## tetragonal RhCu₂Al in #123
DFT (r2SCAN) results
ρ0λ within the basal plane: 10.29 10⁻¹⁶ Ω m²
c-axis resistivity scaling figure of merit (ρ0λ): 26.93 10⁻¹⁶ Ω m²

## monoclinic KNaAg₂C₄N₄ in #10, 8 GPa
DFT-PBEsol results
lattice parameter a: 6.113 Å
lattice constant b: 3.232 Å
length of lattice vector c: 8.496 Å
theoretical density: 3.804 g/cm3
mean NN distance: 1.520 Å
minimum first-shell distance around Ag: 2.004 Å

## chalcopyrite-type CuPN₂, uniaxial strain ∥ [110]: +0.75%
DFT (r2SCAN) results
lattice parameter a: 4.476 Å
length of lattice vector c: 7.644 Å
theoretical density: 5.315 g/cm3
mean NN distance: 1.757 Å
minimum first-shell distance around P: 1.643 Å
distance from phosphorus to the furthest atom in its first coordination sphere: 1.645 Å
lab value: unstrained CuPN2 (I-42d): a = 4.503, c = 7.616 Å (powder X-ray diffraction)

## monoclinic V₂CP₂ in #12
r2SCAN+D3(BJ) results
cell volume per atom: 11.3 Å³/atom

## NbMoSi4 in C2/m, at 3 GPa
DFT-PBEsol results
remark: without LO-TO splitting
highest phonon wavenumber at q = 0 (without LO–TO splitting): 404 cm^-1

## monoclinic MgSn₄Se₅ in #12
PBE0 results
calculated energy band gap: 0.82 eV

## monoclinic ZnCd₂C₃N₆ in #12, +2% (010) biaxial strain, out-of-plane dimension fixed
DFT-PBEsol results
remark: without LO-TO splitting
highest phonon wavenumber at q = 0 (without LO–TO splitting): 1989 cm^-1

## monoclinic Sr₂Ga₂Al₂TeS₇ in #8, uniaxial strain ∥ [100]: +1.2%
DFT (r2SCAN) results
lowest zone-centre optic mode frequency (negative when imaginary): 47.57 cm^-1
average ε∞: 4.715
mean long-wavelength refractive index: 2.171